YbPtSb in F-43m | GGA-PBEsol | V/N 23.1 Å³/atom
Sn2Se3Te in No. 6 | r2SCAN+D3(BJ) | V/N 27.9 Å³/atom
Ca6AlFeO2 in Fm-3m | r2SCAN-L | V/N 22.1 Å³/atom
LiNaCs2Se2 in No. 115 | r²SCAN | V/N 31.7 Å³/atom
Zn3Cd2Se2Te3 in No. 8 | GGA-PBEsol | V/N 27.9 Å³/atom
RhPdLa2 in No. 6 | HSE | V/N 24.6 Å³/atom
InCuY in No. 189 | r2SCAN+D3(BJ)-ATM | V/N 20.7 Å³/atom
Co3IrSb4P4 in P1 | GGA-PBEsol | V/N 16.6 Å³/atom
NiCu3RuCoW2 in No. 12 | GAM | V/N 13.0 Å³/atom
SnGe3 in Pmm2 | r2SCAN+D3(BJ)-ATM | V/N 25.5 Å³/atom
RhMo2Ta3 in No. 123 | r²SCAN | V/N 16.5 Å³/atom
Ga2Gd in No. 191 | r²SCAN | V/N 21.3 Å³/atom; vs experiment: volume = 21.30 Å³/atom (diffraction)